Calculated properties

CHf2N [P4/mmm, no. 123] by LDA => volume 11.6 Å³ per atom
ordered Sn0.2Si0.7Ge0.1 [Cm, no. 8] by GFN1-xTB (tight binding) => volume 23.9 Å³ per atom
C5GeSi6 [Pm, no. 6] by PBE => volume 12.4 Å³ per atom
Al4Ga2InO12Sc [P1, no. 1] by MACE-MPA-0 (machine-learned potential) => volume 11.0 Å³ per atom
BGaP2 [P-4m2, no. 115] by SevenNet-0 (machine-learned potential) => volume 15.7 Å³ per atom
TiNbGe4 [F222] by PBEsol => volume 15.9 Å³ per atom
Pb5S2Se3 [C2/m] by PET-OMAD-S (machine-learned potential) => volume 27.3 Å³ per atom
C3NbTaTi [I4mm, no. 107] by PBEsol => volume 10.7 Å³ per atom
AlInS3 [Cm, no. 8] by MACE-MPA-0+D3(BJ) (machine-learned potential) => volume 20.2 Å³ per atom
gahnite (Al2O4Zn) by RPBE => volume 10.0 Å³ per atom [experiment: volume 9.44 Å³/atom (diffraction)]
SnPbSeTe [P4/nmm] by MACE-MPA-0 (machine-learned potential) => volume 31.4 Å³ per atom
Ta2O5 [C2/m] by MACE-MPA-0 (machine-learned potential) => volume 18.8 Å³ per atom [experiment: Ta2O5 (Pmmm): volume 12.73 Å³/atom (diffraction)]
Nb3As3IBr2 [Cm] by PBE => volume 23.9 Å³ per atom
AlGaTeSe [Pm] by PET-OMat-S+D3(BJ) (machine-learned potential) => volume 27.2 Å³ per atom
ordered AgAl0.25Ga0.75SeTe [C2, no. 5] by PET-OMat-S+D3(BJ) (machine-learned potential) => volume 27.3 Å³ per atom
Ag3AuS2 [R32, no. 155] by LDA => volume 21.8 Å³ per atom [experiment: Ag3AuS2 (P4132): volume 19.13 Å³/atom (diffraction)]